Calculated properties

wulfenite (MoPbO$_4$)
functional: DFT (PBE)
volume: 15.6 Å³/atom
observed: volume 14.88 Å³/atom (diffraction)